Formula & Symmetry & System & Method & Result & measured \\
\hline
InSc$_2$Y$_2$N$_5$ & R3m, rhombohedral & uniaxial strain ε = -1.5% along [0001] & PET-OMAD-S (machine-learned potential) & energy relative to the unstrained cell 2.760 meV/atom; uniaxial stress, positive in tension -4.577 GPa & - \\
Ga$_3$P$_2$As & P3m1, trigonal & uniaxial strain ε = +0.75% along [0001] & LDA & lowest optical phonon at the zone centre (negative if imaginary) 63.21 cm⁻¹ & - \\
SmLuCl6 & P-6 & - & PBEsol & density 4.835 g/cm³; mean distance to the nearest neighbour 2.774 Å; lattice constant a 7.295 Å; lattice constant c 4.008 Å; mean distance from the Sm site to its 9 nearest neighbours 2.843 Å & - \\
V$_4$TaHf & R$\bar{3}$m, rhombohedral & -4.5% equibiaxial strain in (11$\bar{2}$0), other strain components zero & PBE & mean distance to the nearest neighbour 2.573 Å; shortest distance from V to its first shell of neighbours 2.422 Å; longest distance from V to its first shell of neighbours 2.993 Å & - \\
4H-silicon carbide & - & - & GFN1-xTB (tight binding) & longitudinal speed of sound in a polycrystal 11.41 km/s; transverse speed of sound in a polycrystal 6.768 km/s; elastic Debye temperature 994.6 K & longitudinal speed of sound 13.5 km/s (4H), Debye temperature 1297 K (4H); SiC (phase not stated): transverse speed of sound 7640 m/s (ceramic, density 3.1 g/cm3, acoustic microscopy pulse echo) \\
VZrN$_2$ & P$\bar{6}$m2, hexagonal & - & PBEsol & volume 10.0 Å³ per atom & - \\
GaIn$_3$Sb$_4$ & R3m, rhombohedral & - & PBEsol & volume 33.1 Å³ per atom & - \\
CdZnS2 & P3m1 & +2% biaxial strain in the (0001) plane, other dimensions held & PBEsol & calculated smallest direct gap 1.261 eV & - \\
MgCoO2 & Pmc21 & - & r2SCAN0 & largest spin moment on one atom 2.683 μB & - \\
Pt$_2$FeMn & P4/mmm, tetragonal & fixed MnFeNi$_2$ cell & PBE & net moment 1.24 μB per atom & - \\
aluminum tantalate & Cmc2$_1$, orthorhombic & - & PBE & energy of formation -2.72 eV per atom & - \\
Mg$_2$IBr$_3$ & - & nanosheet & rev-vdW-DF2 & hole mass (harmonic mean over directions) 0.572 m_e & - \\
Al3CuEr2 & No. 166 & -0.8% uniaxial strain along [0001] & SevenNet-0 (machine-learned potential) & energy relative to the unstrained cell 0.361 meV/atom; uniaxial stress, positive in tension -0.774 GPa & - \\
Sn$_4$Ge$_3$Si$_5$ & Cm, monoclinic & (100) in-plane biaxial strain of +1% & SevenNet-l3i5 (machine-learned potential) & energy relative to the unstrained cell 1.404 meV/atom; mean in-plane stress, positive in tension 0.819 GPa & - \\
calcium oxide & - & 8 GPa & r²SCAN & calculated smallest direct gap 4.522 eV & CaO (NaCl structure, Fm-3m) at ambient pressure: smallest direct gap 6.88 eV (2 K, at X) \\
ZnMgO$_2$ & R3m, rhombohedral & +2% equibiaxial strain in (10$\bar{1}$0), other strain components zero & PBE0@PBE & calculated band gap 3.90 eV & ZnMgO2 (alloy, P63mc): band gap 4.5 eV (film) \\
Cs$_4$NBr & P$\bar{4}$3m, cubic & - & HSE06 & calculated band gap 0.00 eV & - \\
white tin (tin) & - & (001) in-plane biaxial strain of -1% & PW91 & volume 28.5 Å³ per atom & unstrained Sn (I41/amd): volume 27.06 Å³/atom (298 K, diffraction) \\
In8Te2Se5S & - & sheet, -3% uniaxial strain in its plane, at right angles to a shortest lattice vector & PBE+D3(BJ) & electron affinity 4.12 eV & - \\
Ni$_2$CdO$_4$ & I4$_1$/a, tetragonal & - & PBEsol & net moment 0.28 μB per atom & - \\
niobium pentoxide & Pmmn, orthorhombic & +2.25% equibiaxial strain in (010), other strain components zero & HSE06@PBE & calculated smallest direct gap 4.956 eV & unstrained Nb2O5 (orthorhombic, Pbam): band gap 3.5 eV \\
antimony trichloride & R$\bar{3}$, rhombohedral & 1 GPa & optB88-vdW & calculated smallest direct gap 2.748 eV & - \\
AlAg & Pm, monoclinic & (001) in-plane biaxial strain of +3% & PET-OMAD-S (machine-learned potential) & energy relative to the unstrained cell 10.46 meV/atom; mean in-plane stress, positive in tension 3.197 GPa & - \\
Cd2Zn2S3Se & R3m & - & r2SCAN+D3(BJ) & mean electron mass 0.15 electron masses & - \\